Computed values

Al2GeSe [Pmmm] was studied in PBEsol, where its volume equals 19 Å³ per atom.
Within vdW-DF-C09, CdI2-type platinic oxide is found to have a volume of 11 Å³ per atom.
Within SevenNet-0+D3(BJ) (machine-learned potential), K$_{4}$H$_{3}$F [I4/mmm] is found to have a volume of 21 Å³ per atom.
Within r2SCAN+D3(BJ), Sb$_{4}$Se$_{3}$Te$_{3}$ [Cm] is found to have a volume of 30 Å³ per atom.
Within LDA, Li$_{2}$TiF$_{6}$ (lithium hexafluorotitanate) [P$\bar{3}$1m] is found to have a volume of 10 Å³ per atom. Measurements on Li2TiF6 (P42/mnm) find a volume of 10.64 Å³/atom (diffraction).
Within HSE06, Pt$_{4}$Ag$_{2}$SeS$_{5}$ [Cm] is found to have a volume of 19 Å³ per atom.
Within HSE06, Cd$_{5}$SeTe$_{4}$ [Imm2] is found to have a volume of 34 Å³ per atom.
MgLaCuP$_{2}$ [P3m1] was studied in HSE06, where its volume equals 21 Å³ per atom.
Within mBEEF, YScAlIn3Te6 [C2] is found to have a volume of 32 Å³ per atom.
Within r²SCAN, Y$_{3}$Pd$_{2}$Sn$_{3}$ [P$\bar{6}$2m] is found to have a volume of 24 Å³ per atom.
Within PET-OMat-S (machine-learned potential), CdHgZn$_{3}$Te$_{5}$ [R3m] is found to have a volume of 32 Å³ per atom.
Cd3HgSe4 [Pmn21] was studied in LDA, where its volume equals 28 Å³ per atom.
Within MACE-MPA-0 (machine-learned potential), pyrite-type palladium diselenide is found to have a volume of 20 Å³ per atom. Experiment gives PdSe2 (Pbca) a volume of 21.20 Å³/atom (diffraction).
Au9In3BiSb2 [R3] was studied in PBEsol, where its volume equals 22 Å³ per atom.
Within PET-MAD-S 1.6 (machine-learned potential), TaGe$_{2}$ (tantalum digermanide) [P6$_{2}$22] is found to have a volume of 16 Å³ per atom. Experiment gives TaGe2 (P6222) a volume of 15.79 Å³/atom (diffraction).
Within HSE06, CsRb$_{2}$CrF$_{6}$ [Fm$\bar{3}$m] is found to have a volume of 21 Å³ per atom.